Calculated properties

Q: What does LDA give for cubic perovskite RbMnF3 (Pm-3m) (+3% uniaxial strain along [110])?
A: The D_calc is 4.633 g/cm^3, the mean distance to the closest neighbouring atom is 2.226 Å, the distance from rubidium to the closest atom in its first coordination shell is 2.879 Å, the distance from rubidium to the furthest atom in its first coordination sphere is 3.001 Å and the average Poisson strain is -0.936 %.
When unstrained RbMnF3 (Pm-3m) is measured, the density is 4.3 g/cm³ (298 K, X-ray density).

Task: estimate the PBEsol result for ZrWSe2Te2 (P2/m, monoclinic).
Answer: mean atomic volume 24 A^3/atom

Q: What does PBE+U give for Na3B2V3O12 (P31m)?
A: The mean atomic volume is 14 A^3/atom.

Q: What does PBE give for wurtzite boron phosphide?
A: The mean atomic volume is 12 A^3/atom.
When BP (F-43m) is measured, the volume is 11.68 Å³/atom (diffraction).

Task: estimate the PBE result for L12 scandium trialuminide (Pm-3m, cubic).
Answer: D_calc 3.019 g/cm^3, mean distance to the closest neighbouring atom 2.904 Å, unit-cell edge length a 4.107 Å and avg. NN distance at the Al site (12 neighbors) 2.904 Å
Experiment gives it a density of 3.032 g/cm³ (X-ray density) and a = 4.103 Å (L12 ordered cubic, 300 K).

Task: estimate the PBE result for SiGe (Cm, monoclinic).
Answer: formation energy from the elements 0.0 eV/atom

Task: estimate the GFN1-xTB (tight binding) result for Ge3Sn (P-4m2, tetragonal) ((100) plane strained biaxially by +1%).
Answer: strain energy 1.776 meV/atom and direction-averaged in-plane stress σ_ip (positive for tension) 1.046 GPa

Q: What does PET-MAD-S 1.6 (machine-learned potential) give for gallium arsenide (P6_3/mmc, hexagonal)?
A: The Debye temperature from elastic constants is 189.3 K.
Measurements on GaAs (phase not stated) find a Debye temperature of 345 K (listed as high-temperature value).

Q: What does LDA give for marcasite FeS2 (Pnnm) (-0.8% uniaxial strain along [001])?
A: The calculated E_g (direct) is 1.211 eV.

Task: estimate the PBE result for Pb4S2SeTe (P2/m, monoclinic).
Answer: calculated E_g 0.3 eV

Task: estimate the SevenNet-0+D3(BJ) (machine-learned potential) result for In2GaAlO6 (R3, rhombohedral) (at 6 gigapascals).
Answer: mean atomic volume 11 A^3/atom

Task: estimate the PBEsol result for Be3Cd2Zn2S7 (R3m, rhombohedral) (lattice parameters set to Be3Cd2Zn2Se7 values).
Answer: directionally averaged hole effective mass (harmonic mean) 0.625 m₀

Task: estimate the r2SCAN result for CuAu-I-type Ga2SbAs.
Answer: D_calc 5.425 g/cm^3, mean distance to the closest neighbouring atom 2.529 Å, unit-cell edge length a 4.175 Å, c 5.902 Å and avg. NN distance at the Sb site (4 neighbors) 2.616 Å

Q: What does PBEsol give for rutile TiO2 (P42/mnm) (+2.25% shear strain between [100] and [001])?
A: The directionally averaged hole effective mass (harmonic mean) is 2.991 m₀, the strain energy is 1.969 meV/atom and the shear stress τ is 2.688 GPa.
Measurements on unstrained TiO2 (anatase, I41/amd) find a hole mass of 0.8 m_e (298 K).

Q: What does PET-OMat-S (machine-learned potential) give for InB3N4 (P-6m2, hexagonal) (remark: without LO-TO splitting)?
A: The highest-frequency Γ mode without LO–TO splitting is 1228 cm⁻¹.

Task: estimate the PW91 result for VTaO4 (Cmmm).
Answer: total magnetic moment per atom 0.3 μ_B/atom

Task: estimate the PBE result for HfSn3O8 (Cmmm) (-1% biaxial strain in the (001) plane) (remark: without LO-TO splitting).
Answer: highest-frequency Γ mode without LO–TO splitting 746 cm⁻¹

Q: What does HSE06@PBE give for a 2D form of hafnium diselenide?
A: The calculated E_g is 1.3 eV.

Task: estimate the PBEsol result for RbKS3 (Cmc2_1, orthorhombic) (+3% axial strain in the [001] direction).
Answer: calculated E_g (direct) 1.360 eV

Task: estimate the PBE result for MnTi2SnO6 (R3) (+2% biaxial strain in the (0001) plane).
Answer: total magnetic moment per atom 0.5 μ_B/atom

Task: estimate the r2SCAN result for tellurium (Pm-3m, cubic).
Answer: density of states within about 0.2 eV of the Fermi energy 0.530 states/eV per atom and ⟨v_F⟩ 16.42 10⁵ m/s

Task: estimate the PBEsol result for TaHf2NbSi4 (Pmmm, orthorhombic).
Answer: density of states within about 0.2 eV of the Fermi energy 0.501 states/eV per atom

Task: estimate the r2SCAN result for Li5PS4Cl2 (Amm2) (+1.5% uniaxial strain along [010]).
Answer: directionally averaged hole effective mass (harmonic mean) 1.517 m₀

Task: estimate the PET-OMat-S (machine-learned potential) result for B2NP (P3m1, trigonal).
Answer: bulk modulus B_0 210 GPa

Task: estimate the PBE result for TaNbN2 (P-6m2, hexagonal).
Answer: wavenumber of the lowest-lying optical phonon at the Brillouin zone centre (negative if imaginary) 141.4 cm⁻¹

Q: What does PET-OMAD-S (machine-learned potential) give for KCu4In6 (P-6m2, hexagonal)?
A: The single-crystal elastic constant C44 is 29.30 GPa, the Poisson's ratio ν_H in the Hill approximation is 0.306, the aggregate compressional wave velocity V_P is 3.474 km/s, the transverse wave speed c_T in a polycrystalline solid is 1.835 km/s and the Debye temperature from elastic constants is 224.2 K.

Q: What does HSE06@PBE give for calcite-type indium borate (R-3c, rhombohedral) (ε_biax = -1.5% in the (0001) plane, all other strains zero)?
A: The calculated E_g is 5.0 eV.
Experimentally, unstrained InBO3 (R-3c) has a band gap of 5.4 eV (powder).

Task: estimate the PBE+D3(BJ) result for Ga2SeS (P-3m1) (P-3m1 order with 0% unlike pairs).
Answer: relative energy vs. P-6m2 ordering -0.197 meV/atom

Task: estimate the PET-MAD-S 1.6 (machine-learned potential) result for In8P7As (Cm, monoclinic) ((010) plane strained biaxially by -3%).
Answer: mean atomic volume 25 A^3/atom

Task: estimate the PBE+U result for Rb3Ni2O4 (Cc, monoclinic).
Answer: formation energy from the elements -1.2 eV/atom

Q: What does PBE give for ZrTi2Si2Ge (Cmmm, orthorhombic) (+0.75% axial strain in the [100] direction)?
A: The calculated E_g is 0.0 eV.

Task: estimate the PET-OMat-S (machine-learned potential) result for MgHg5S6 (Cm, monoclinic).
Answer: mean atomic volume 26 A^3/atom